Calculated properties

| Compound | Space group | Case | Method | Remark | Result | experiment |
|---|---|---|---|---|---|---|
| Bi-IV | Cmce | +1% biaxial strain in the (001) plane | optB88-vdW | - | mean density of states in a window of roughly ±0.2 eV centred on E_F 0.516 states/eV per atom | - |
| orthorhombic Li2CoCl4 | Cmmm, No. 65 | uniaxial strain ε = +0.5% along [010] | LDA (VWN)+U | - | net magnetization 0.43 μB/atom | unstrained Li2CoCl4 (Cmmm): saturation moment per atom 0.34 μB (powder, in a saturating field, 2.5 K, SQUID magnetisation at 70 kOe) |
| rhombohedral PbSi6C7 | R3m, No. 160 | - | B3LYP | - | calculated E_gap 1.49 eV | - |
| monoclinic Ir2Ni2GeSi3 | Pm, No. 6 | - | MS2 | - | mean density of states in a window of roughly ±0.2 eV centred on E_F 0.222 states/eV per atom | - |
| GeSc2S2Te2 | Cm | at 4 GPa | DFT (r2SCAN) | doubtful: the result may have an error that comes from the set-up or the analysis | mean distance between the Sc site and its first-shell neighbors 2.711 angstrom | - |
| macedonite (PbTiO3) | - | uniaxial ε_[110] = +2.4%, ε_⊥ = 0 | DFT (LDA) | - | calculated minimum direct band gap 1.702 eV | - |
| orthorhombic Pb2ZrTiO6 | Pmm2, No. 25 | - | PW91 | - | calculated minimum direct band gap 2.322 eV | - |
| monoclinic MgCd2ZnTe4 | Cm, No. 8 | - | DFT (r2SCAN) | - | m_e* 0.13 mₑ | - |